DFT results

beta-mercury sulfide, substitutional Na impurity at the Hg site, 1 in every 16 substituted / vdW-DF3-opt2 (remark: doubtful: it includes the strain energy of another functional's geometry) / substitutional energy -0.88 eV
Bi2Se2Te, substitutional S impurity at the Se site (6-fold site) in a sheet, 1 in every 14 substituted / PBEsol (remark: doubtful) / electron affinity χ 4.57 eV
SrPt2ZnGe, (100) film, about 9 Å thick (on the ordered crystal's own axes) / BEEF-vdW (remark: doubtful) / DOS within ~0.2 eV of E_F 0.455 states/eV per atom
Ag2CdSnS3Se (space group Cm), Cl substituting for S (site 1 of 2), 16.7% Cl / HSE06 / theoretical occupied-unoccupied gap 0.000 eV
YNbO4 (yttrium niobate) (space group P2/c), (010) slab, 16.2 Å thick film / HSE06 / theoretical minimum direct band gap 4.875 eV [observed: bulk YNbO4 (C2/c): band gap = 4.1 eV (powder, absorption edge and luminescence excitation)]
HgBa2O2Br2 (space group C2/m) / r2SCAN+rVV10 / theoretical largest eigenvalue gap in the neighborhood of the Fermi level 3.935 eV / theoretical occupied-unoccupied gap 3.935 eV
AuPdBa4 (space group C2/c) / optB88-vdW / DOS within ~0.4 eV of E_F 0.687 states/eV per atom
NiO2 (space group R-3m) / r2SCAN+D3(BJ) / volume per atom 9.8 Å3/atom
ZnCd3STe3(11-20) surface (space group R3m), 11.0 Å thick film / optPBE-vdW / electron affinity χ 4.29 eV
Ni2Sn3, (0001) film, about 12 Å thick, with Ge for the outermost Sn / HSE06 (remark: doubtful) / DOS within ~0.2 eV of E_F 0.381 states/eV per atom
CuPd3Fe(010) surface (space group Cmcm), 8.9 Å thick film / HSE06 (remark: doubtful) / work function φ 4.70 eV
CdHgTe2 (space group P3m1), Li substituting for Hg (site 2 of 2), 1 in 8 / TM / theoretical largest eigenvalue gap in the neighborhood of the Fermi level 0.381 eV / theoretical occupied-unoccupied gap 0.000 eV
Mo3SiGe5 (space group C2) / PBEsol / reflectance (589 nm) 54.21 % / refractive index at a wavelength of 589 nm 4.968 / imaginary part of the refractive index at 589 nm 2.789 / refractive index at a wavelength of 193 nm 1.924 / imaginary part of the refractive index at 193 nm 3.617
Ba2MgS2I2 (space group I4/mmm) / MS2 / volume per atom 32.0 Å3/atom
In5BN3P3 (space group P3m1), substitutional Mg impurity at the In site (site 4 of 5), x_Mg = 5% / HSE06 / DOS within ~0.4 eV of E_F 0.057 states/eV per atom
CaSnS2 (space group P4/mmm) / WC / volume per atom 23.1 Å3/atom
GaV2C (space group P63/mmc), substitutional Sc impurity at the Ga site, 1 in every 8 substituted / r2SCAN+SOC / DOS within ~0.4 eV of E_F 0.592 states/eV per atom
Ni3PtCo2Fe2 (space group Pmm2), neutral vacant Fe site (next to 2 Co, 6 Ni and 4 Pt), 32-atom simulation cell / HSE06 / net spin magnetisation per cell 48.36 Bohr magnetons / maximum site-projected spin moment 3.537 Bohr magnetons
Ni3Mg(10-10) surface (space group P63/mmc), 8.9 Å thick film / HSE06 / magnetization M 0.51 Bohr magnetons per atom
ZnPt2Sc(11-20) surface (space group P63/mmc), 10.6 Å thick film / r2SCAN / avg. NN distance r_NN 2.615 angstrom / slab thickness d between the centres of the outermost atoms 8.566 angstrom / smallest interatomic separation 2.554 angstrom
Zn6Cd2S5Se3 (space group P3m1), neutral S-on-Se antisite (next to 4 Cd), 48-atom simulation cell, with respect to the elemental phases / r2SCAN / defect formation enthalpy ΔH_f -0.32 eV
TiP2O6F2 (space group P-3m1) / HSE06+D3 / unit-cell parameter a 5.217 angstrom / c 6.023 angstrom / crystallographic density D_x 2.852 g/cm^3 / avg. NN distance r_NN 1.546 angstrom / average layer-to-layer distance 6.023 angstrom
Si (space group Ia-3), As substituting for Si, 1 in 64 / r2SCAN / unit-cell parameter a 6.651 angstrom / average nearest-neighbor distance at the 4-coordinate dopant site 2.448 angstrom / relative change in volume per atom 0.162 %
GeSbTe3, substitutional As impurity at the Ge site in a sheet, x_As = 14.3% / HSE06 (remark: doubtful) / work function φ 5.04 eV